DFT results

compound, symmetry, system, theory, remark, theoretical Eg (direct) [eV], experimental value
ilmenite-type lithium niobate, R-3, "(0001)-oriented surface, 18.9 Å film", B3LYP+D3(BJ)-ATM, -, 5.847, "bulk LiNbO3 (R3c): smallest direct gap 4.0 eV (single crystal, 298 K, direct transition)"
Al5InAs6, Cm, -, HSE06, -, 2.345, -
HZO, Pmmn, "(100)-oriented surface, 5.3 Å film", PBE, -, 2.504, -
SnGe, P63mc, "(10-10)-oriented surface, 3.7 Å film, hydrogen-capped", LDA, -, 1.273, -
cadmium selenide, -, "film with its surfaces parallel to the (10-10) planes, about 8 Å thick, with Te for the outermost Se", HSE06, -, 1.760, -
MoSn2, P6222, -, HSEsol, "doubtful: the step to a band edge, which was taken from another method's bands, may not hold here", 0.851, -
SrCdF4, R-3m, -, HSE06@PBE, -, 6.682, -
4H-germanium, P63/mmc, "(0001)-oriented surface, 19.7 Å film, hydrogen-capped", HSE06, -, 0.798, -
Pb2SSe, Pmn21, "(100)-oriented surface, 4.3 Å film", HSEsol, -, 2.372, "bulk PbS0.5Se0.5 (alloy, Fm-3m): band gap 0.33 eV (300 K)"
CuI, P3m1, "sheet, 2 layers", LDA, -, 1.697, bulk CuI (F-43m): band gap 2.95 eV (298 K)
Al2GeSiO7, Cm, "(010)-oriented surface, 3.9 Å film", PBEsol, -, 1.196, -
wurtzite indium antimonide, P63mc, "(11-20)-oriented surface, 9.2 Å film", LDA, -, 1.145, "bulk InSb (sphalerite, F-43m): band gap 0.18 eV (at Γ)"